Computed values

1. Al5BN6 [P31m], +3% uniaxial strain along [0001], other dimensions held: DFT-HSE06 calculated smallest direct gap 5.784 eV
2. orthorhombic Cu2GeSSe2 [#36], +1.2% biaxial strain in the (010) plane: B3LYP calculated smallest direct gap 1.134 eV
3. RbNa2CuO2 [I4mm], on the lattice of KNa2CuO2: DFT-HSE06 calculated smallest direct gap 3.827 eV
4. rhombohedral InKO2 [#166], on the lattice of KLuO2: DFT-PBEsol calculated smallest direct gap 2.136 eV
5. hexagonal LiNSn [#186]: DFT-HSE06 calculated smallest direct gap 2.374 eV
6. rhombohedral AlAs4B3 [#160], at 5 GPa: DFT-r2SCAN calculated smallest direct gap 1.227 eV
7. InGa3N4 [P-43m], +2% uniaxial strain along [110]: DFT-HSE06 calculated smallest direct gap 2.034 eV; vs expt.: InGa3N4 (alloy, P63mc): band gap = 2.55 eV (film, 105 nm, 295 K, optical transmission)
8. trigonal ordered Ga0.5Al0.5P0.75As0.25 [#156]: DFT-HSE06 calculated smallest direct gap 2.036 eV
9. orthorhombic Cl2OTe [#29]: DD-r2SCANH+SOC calculated smallest direct gap 4.168 eV
10. cubic In2Se4Zn [#227]: DFT-HSE06 calculated smallest direct gap 1.279 eV; vs expt.: In2Se4Zn (alloy, I-42m): smallest direct gap = 1.82 eV
11. hexagonal La2O3 [#164], +3.6% shear strain between [1-100] and [0001]: DFT-r2SCAN calculated smallest direct gap 4.340 eV; vs expt.: La2O3 (C-form, Ia-3): optical gap = 5.6 eV (film, onset of strong absorption, UV absorption edge)
12. hexagonal AsBaLi [#194]: revTPSS calculated smallest direct gap 0.938 eV
13. Na2YBiTe4 [P2/m], +1% biaxial strain in the (100) plane: mTASK calculated smallest direct gap 2.575 eV
14. trigonal Cd2MgO3 [#164]: M08-HX calculated smallest direct gap 5.345 eV
15. orthorhombic BN [#42], at 1.5 GPa: GW (G₀W₀@HSE06) calculated smallest direct gap 6.866 eV; vs expt.: BN (hexagonal (layered), P63/mmc): smallest direct gap = 6.42 eV (film, 300 K, photocurrent excitation spectroscopy)
16. SnCdTe2 [P3m1]: PBE0-1/3 calculated smallest direct gap 1.354 eV